DFT results

## Zr2Cu3Si (R-3m), on the lattice of Zr2Rh3Si
HSE06 hybrid DFT results
magnetic moment: 0.4 μB/atom

## FeCo2PdN (P4/mmm), [110]–[001] shear strain: +2.25%
SCAN results
magnetic moment: 1.3 μB/atom

## cubic CsVF3
PBEsol+D3(BJ)-ATM results
magnetic moment: 0.0 μB/atom

## TaCo2Al (Fm-3m), -2.25% uniaxial strain along [110]
PBEsol+SOC results
magnetic moment: 0.5 μB/atom
lab value: unstrained TaCo2Al (Fm-3m): saturation moment per atom 0.375 μB

## Ru2Co2Ni (P2/m), -3% biaxial strain in the (001) plane, other dimensions held
r2SCAN meta-GGA results
magnetic moment: 0.9 μB/atom

## Co3Ni (Pm-3m)
PBEsol+SOC results
magnetic moment: 1.4 μB/atom

## VPbO2 (R-3m), uniaxial strain ∥ [1-100]: +1%
PBEsol+U results
magnetic moment: 0.5 μB/atom

## CoPt3 (C2/m), +2.4% biaxial strain in the (001) plane
mBEEF results
magnetic moment: 0.8 μB/atom
lab value: unstrained Co0.25Pt0.75 (Pm-3m): saturation moment per atom 0.61 μB

## Rb2MnF4 (I4/mmm)
DFT-LDA results
remark: not the ground state
magnetic moment: 0.7 μB/atom

## VGaO3 (R-3), lattice fixed to that of VAlO3
r2SCAN meta-GGA results
magnetic moment: 0.4 μB/atom

## VAu (P4/nmm), P = 4 GPa
LDA (VWN) results
magnetic moment: 0.1 μB/atom

## L12 VPd3, +2.4% equibiaxial strain in (111), other strain components zero
optB88-vdW results
remark: not the ground state
magnetic moment: 0.3 μB/atom

## Zr2VMn (R-3m), on the lattice of Zr2VW
DFT (PBEsol) results
magnetic moment: 0.0 μB/atom

## FePt2Ni (P4/mmm)
HSE03 results
magnetic moment: 1.4 μB/atom

## Ni2CuZn (C2/m)
AM05 results
magnetic moment: 0.0 μB/atom

## Ba2SrNiO4 (C2/c)
LDA+U results
magnetic moment: 0.2 μB/atom

## NaLaVO4 (P4/nmm)
HSE06 hybrid DFT results
remark: not the ground state
magnetic moment: 0.1 μB/atom

## Gd3RbK2S6 (C2/m)
B1WC results
magnetic moment: 1.8 μB/atom

## ZrTiRu2N4 (Pmmm)
r2SCAN meta-GGA results
magnetic moment: 0.1 μB/atom

## Ba2SrMn2O8 (R-3m)
TASK results
magnetic moment: 0.3 μB/atom

## Ti3Mn2Fe (P4/mmm)
optB88-vdW results
magnetic moment: 0.2 μB/atom

## FePtNi10 (C2/m)
r2SCAN+rVV10 results
magnetic moment: 0.9 μB/atom

## SrCr2C2 (I4/mmm), biaxially strained by +0.5% in the (001) plane
HSE06 hybrid DFT results
magnetic moment: 1.0 μB/atom

## Ni2Au (I4/mmm)
OFR2 results
magnetic moment: 0.4 μB/atom

## TiFeNiAl (F-43m)
DFT-LDA results
magnetic moment: 0.0 μB/atom

## FeCdSn2SbAs3 (Cm)
MS1 results
remark: not the ground state
magnetic moment: 0.5 μB/atom

## MgLu2CoO6 (R-3)
PBEsol+U results
remark: doubtful: the run may have ended in a false, metastable or unconverged electronic or spin state
magnetic moment: 0.3 μB/atom

## Fe3Ga (Immm), uniaxial strain ∥ [010]: +2%
r2SCAN meta-GGA results
magnetic moment: 1.9 μB/atom

## BaIrF6 (R-3m), +1.5% biaxial strain in the (11-20) plane, other dimensions held
v2-sregTM results
magnetic moment: 0.1 μB/atom

## NiFeSe2 (P-4m2)
HSE06 hybrid DFT results
remark: not the ground state
magnetic moment: 1.0 μB/atom

## EuPo (Fm-3m)
PBEsol+U results
magnetic moment: 3.5 μB/atom

## InGeCrF6 (P3), uniaxial strain ∥ [11-20]: -1.5%
HSE06 hybrid DFT results
magnetic moment: 0.3 μB/atom